Simulation summary

BeCdHgTe3 (Cm) by r2SCAN-L (remark: doubtful: it includes the strain energy of another functional's geometry) => formation energy -0.3 eV/atom
Ta15Ru (Pm-3m), neutral O in an interstitial position (O(i)), 32-atom supercell by TM => DOS near E_F (about ±0.4 eV) 1.011 states/eV per atom
Ti6CuGa2 (P-62m), neutral Ti vacancy (12-fold site), 27-atom cell by DFT (PBEsol) => DOS near E_F (about ±0.4 eV) 1.227 states/eV per atom
IrCuB (Fdd2) by vdW-DF3-opt1 => DOS near E_F (about ±0.4 eV) 0.231 states/eV per atom
Cd3BeS2Te2 (Pm) by DFT (PBEsol) => computed bandgap energy 0.4 eV
La4O (Pm-3m), F at the O position (F(O)), doped with 12.5% fluorine by r2SCAN meta-GGA => lattice constant a 5.209 Å, mean distance between the dopant and its 6 nearest neighbours 2.715 Å, relative change in volume per atom 0.391 %
VWN2 (P3m1), Ni at the vanadium position (Ni(V)) (site 3 of 3), 1 of 12 replaced by PBEsol+DMFT => maximum PM-phase persistent d-shell moment 0.393 Bohr magnetons, largest instantaneous d-electron local moment 1.765 Bohr magnetons
ZrNb2WN4 (P3m1) by r2SCAN meta-GGA => lattice constant a 2.978 Å, c lattice constant 11.27 Å
BaLa2ZnS5 (I4/mcm), Ce substituting for La, 1 in 8 by r2SCAN meta-GGA => total spin moment m_s of the cell 1 Bohr magnetons, maximum local spin moment 0.994 Bohr magnetons
Pd9Al2Bi (P4/mmm), Sn substituting for Bi, 1 in 4 by HSE06 hybrid DFT => DOS near E_F (about ±0.4 eV) 0.298 states/eV per atom
Mg2LaZn2Sn2(11-20) (R-3m), 4.7 Å thin film by r2SCAN+SOC => computed bandgap energy 0.0 eV
Ti5TaIr2 (P-4m2), Ni substituting for Ir, 1 in 8 by r2SCAN meta-GGA => DOS near E_F (about ±0.4 eV) 1.102 states/eV per atom
Mg4Cu2AuGe (C2/m) by r2SCAN meta-GGA => DOS near E_F (about ±0.4 eV) 0.267 states/eV per atom, excess enthalpy over a mechanical mixture of R-3m Mg4Au3Ge and R-3m Mg4Cu3Ge -16.90 meV/atom
K2SBr6 (Fm-3m) by DD-r2SCANH => computed bandgap energy 2.8 eV
LuF3 (Pm-3m), neutral Lu vacancy (V(Lu)), 32-atom supercell by HSE06 hybrid DFT (remark: doubtful: two programs disagree under PBEsol) => computed max. energy gap near E_F 4.546 eV
2H-GaS, Zn at the S position (Zn(S)), 1 of 16 replaced by r2SCAN+rVV10 => computed max. energy gap near E_F 0.343 eV, computed electronic gap between occupied and empty levels 0.000 eV; vs measured: undoped GaS (beta, hexagonal layered, P63/mmc): band gap = 2.62 eV (single crystal, 10 K, optical transmission)